- hexagonal Ag2 As1 Ba2 Sb1 in P-6m2: PET-MAD-S 1.6 (machine-learned potential) average volume per atom 29.8 A^3/atom
- monoclinic Cd1 S1 Se2 Zn2 in Cm: PBEsol average volume per atom 23.0 A^3/atom
- hexagonal B2 Ir3 Lu1 in P6/mmm: optB88-vdW average volume per atom 13.5 A^3/atom
- tetragonal Cs1 N2 in I4/mmm: rev-vdW-DF2 average volume per atom 25.3 A^3/atom
- tetragonal B2 Cu1 Pt1 Rh4 Sc2 in I4/mmm: PBEsol average volume per atom 13.5 A^3/atom
- triclinic Bi5 O12 Sb1 W1 in P1, (010) biaxial strain, ε = +1.5%: PBEsol average volume per atom 15.3 A^3/atom
- tetragonal Cu1 Pd2 Sn1 in I4/mmm: MACE-MPA-0 (machine-learned potential) average volume per atom 15.7 A^3/atom
- rhombohedral Au1 Sb1 Sn2 in R-3m, (0001) biaxial strain, ε = +1%: HSE06 average volume per atom 25.9 A^3/atom
- hexagonal Au2 Nb1 in P6/mmm: r2SCAN average volume per atom 17.2 A^3/atom; vs expt.: volume 16.89 Å³/atom (diffraction)
- monoclinic Cu1 Ga1 Hg2 S1 Te3 in Cm: PBEsol average volume per atom 28.0 A^3/atom
- rhombohedral Au1 Ba1 Sr1 Zn1 in R3m: r²SCAN+D3(BJ)-ATM average volume per atom 36.5 A^3/atom
- B20-type manganese monogermanide: HSE06 (remark: doubtful) average volume per atom 16.7 A^3/atom
- HfWSi2C4 in P3m1: HISS average volume per atom 12.1 A^3/atom
- monoclinic Sb2 Y1 Zr1 in C2/m: vdW-DF3-opt1 average volume per atom 26.3 A^3/atom
- ScHfN in P-6m2: HSE06 average volume per atom 15.5 A^3/atom
- rhombohedral Nb3 W4 in R-3m: PBEsol average volume per atom 16.4 A^3/atom
- YPd2B2C in I4/mmm: r²SCAN-L average volume per atom 12.8 A^3/atom
- monoclinic Pb1 Si1 Sn1 Sr2 in Pm: PET-MAD-S 1.6 (machine-learned potential) average volume per atom 30.9 A^3/atom
- trigonal Al1 As2 Ga3 Sb2 in P3m1, (11-20) biaxial strain, ε = -2%: optPBE-vdW average volume per atom 26.4 A^3/atom
- orthorhombic Pt5 Ru1 in Cmmm: SOGGA11 average volume per atom 14.9 A^3/atom
- cubic Pt1 Ti3 in Pm-3n: HISS average volume per atom 15.6 A^3/atom; vs expt.: volume 15.91 Å³/atom (diffraction)
- orthorhombic As1 Ga1 In4 Sb4 in Imm2, (001) biaxial strain, ε = -1.2%: PBEsol average volume per atom 31.7 A^3/atom
- orthorhombic Ni5 Pd1 in Cmmm: PBEsol average volume per atom 11.2 A^3/atom
- orthorhombic Al3 As4 Ga2 P1 in Imm2, P = 0.5 GPa: optB88-vdW average volume per atom 22.8 A^3/atom